First-principles data

formula  space group  system  experiment  method  remark  result
CsCl-type MgAg  -  at 10 GPa  -  r²SCAN  without LO-TO splitting  top optical phonon 250 cm-1
ordered HgTe0.75S0.25  P-43m, cubic  -  -  LDA  -  shear modulus (Hill average) 13.40 GPa; Young's modulus (Hill average) 36.98 GPa; highest zone-centre vibration of the computed cell 230.4 cm⁻¹; energy of mixing from HgTe and HgS in the F-43m structure 22.52 meV/atom; Poisson's ratio (Hill average) 0.380; longitudinal speed of sound in a polycrystal 2.910 km/s
LiMgPdSn  F-43m, cubic  -  volume 16.54 Å³/atom (diffraction)  PBEsol  -  volume 16.6 Å³/atom
CoB  Pnma  -  a = 5.243, b = 3.037, c = 3.948 Å (diffraction, on the paper's own axes), density 7.25 g/cm³ (single crystal, 291 K, specific gravity)  PBEsol  -  lattice constant a 5.078 Å; lattice constant b 3.050 Å; lattice constant c 3.884 Å; density 7.702 g/cm³; mean distance to the nearest neighbour 1.953 Å
sphalerite-type CdTe  -  -  band gap 1.44 eV (298 K)  GW (G0W0 from PBE)  -  calculated band gap 1.43 eV
Sr2NBr  R-3m, rhombohedral  -  volume 24.37 Å³/atom (diffraction)  PET-OMAD-S (machine-learned potential)  -  volume 23.7 Å³/atom
NaCl-type BaSe  -  +1.5% biaxial strain in the (001) plane, other dimensions held  -  PET-MAD-S 1.6+D3(BJ) (machine-learned potential)  -  energy relative to the unstrained cell 5.296 meV/atom; mean in-plane stress, positive in tension 1.488 GPa
alpha-Ta2C  P-3m1  -1.2% biaxial strain in the (0001) plane  -  WC  doubtful  mean Fermi velocity 4.116 10⁵ m/s
6H-SiC  P63mc  +3% uniaxial strain along [0001], other dimensions held  unstrained SiC (6H, P63mc): electron mass 0.69 m_e  r²SCAN  -  mean electron mass 0.63 m_e
α-Mg  -  +4.5% biaxial strain in the (10-10) plane  unstrained Mg (hcp, P63/mmc): highest zone-centre phonon 7.23 THz (290 K, Γ3+ mode, from force-constant fit to measured phonon data)  PBEsol  doubtful; without LO-TO splitting  top optical phonon 214 cm-1
TiNiSn  F-43m, cubic  on the lattice of HfNiSn  unstrained TiNiSn (F-43m): highest zone-centre phonon 255 cm⁻¹ (Raman spectroscopy)  PBE  without LO-TO splitting  top optical phonon 196 cm-1
defect chalcopyrite ZnGa2Se4  -  -  density 5.21 g/cm³ (defect chalcopyrite, structure uncertain)  PBEsol  doubtful  density 5.251 g/cm³; mean distance to the nearest neighbour 2.427 Å
C  R-3m, rhombohedral  +1.2% biaxial strain in the (0001) plane  unstrained C (Fd-3m): volume 5.67 Å³/atom (293 K, diffraction)  rev-vdW-DF2  -  volume 9.1 Å³/atom
zinc-blende CdSe  F-43m  +1.6% biaxial strain in the (001) plane  -  vdW-DF-cx  -  energy relative to the unstrained cell 1.637 meV/atom; mean in-plane stress, positive in tension 0.564 GPa
SrPb3  Pm-3m, cubic  -  SrPb3 (P4/mmm): volume 30.84 Å³/atom (diffraction)  SevenNet-0 (machine-learned potential)  -  volume 32.0 Å³/atom
Pd2AgSn  P-6m2, hexagonal  on the lattice of Au2AgSn  -  PBEsol  -  density of states within about 0.2 eV of the Fermi level 0.370 states/eV per atom; mean Fermi velocity 6.609 10⁵ m/s; Drude plasma energy (mean over directions) 5.236 eV; Drude plasma energy (in the basal plane) 5.526 eV; Drude plasma energy (along c) 4.602 eV; resistivity times mean free path, ρλ (mean over directions) 14.41 10⁻¹⁶ Ω m²
RuCuAl4  I422, tetragonal  -  -  PBEsol  -  energy of formation -0.32 eV/atom
VFeBi  F-43m, cubic  on the lattice of VFeSb  -  PBEsol  -  net moment 0.00 μB/atom
ordered Mg0.5Zn0.5Se  R-3m, rhombohedral  +2.25% shear strain between [11-20] and [0001]  -  GLLB-SC  doubtful  mean electron mass 0.27 m_e
BaMg2Sb2  P-3m1, trigonal  at 4.5 GPa  -  PBEsol  without LO-TO splitting  top optical phonon 259 cm-1
ScGaAlN3  P3m1  on the lattice of ScInAlN3  -  PBE0  -  calculated smallest direct gap 3.967 eV
AuCu I  -  +1.5% biaxial strain in the (001) plane, other dimensions held  -  EAM (force field)  -  lowest optical phonon at the zone centre (negative if imaginary) 133.4 cm⁻¹
omega-phase Ti  -  -1.5% biaxial strain in the (0001) plane  -  GFN1-xTB (tight binding)  -  lowest optical phonon at the zone centre (negative if imaginary) -61.23 cm⁻¹
BeTe  F-43m, cubic  -  band gap 2.8 eV (indirect)  GW (G0W0 from LDA)  -  calculated band gap 2.76 eV
TiWCuNi  F-43m  -  -  PBEsol  -  lowest optical phonon at the zone centre (negative if imaginary) 58.40 cm⁻¹
TiIrAl  I4mm  -  -  MACE-MPA-0 (machine-learned potential)  without LO-TO splitting  top optical phonon 323 cm-1
NaAu2  P6/mmm, hexagonal  -  NaAu2 (Fd-3m): volume 20.16 Å³/atom (diffraction)  PBEsol  -  volume 18.6 Å³/atom
rock-salt SrS  -  at 4 GPa  -  PBEsol on HSE06 bands + SOC  -  electron mobility at 300 K (mean over directions) 72.45 cm²/(V s)
wurtzite ZnS  P63mc  +2.25% biaxial strain in the (0001) plane  unstrained ZnS (wurtzite 2H, P63mc): density 4.09 g/cm³ (X-ray density); unstrained ZnS (wurtzite, P63mc): a = 3.814, c = 6.258 Å (metastable phase, stable above 1020 C)  PBEsol  -  lattice constant a 3.863 Å; lattice constant c 6.117 Å; density 4.093 g/cm³; mean distance to the nearest neighbour 2.329 Å; shortest distance from Zn to its first shell of neighbours 2.329 Å; longest distance from Zn to its first shell of neighbours 2.347 Å
zinc-blende GaSb  F-43m, cubic  -1% biaxial strain in the (001) plane  -  PBE  -  volume 29.9 Å³/atom
TiAgAl2  I-4m2, tetragonal  -  -  PBEsol  -  energy of formation -0.19 eV/atom
antifluorite Rb2S  Fm-3m  -  -  PBEsol  -  lowest optical phonon at the zone centre (negative if imaginary) 82.85 cm⁻¹; mean lattice thermal conductivity at 300 K 2.628 W/(m K); mean lattice thermal conductivity at 300 K with a single isotope of each element 2.644 W/(m K)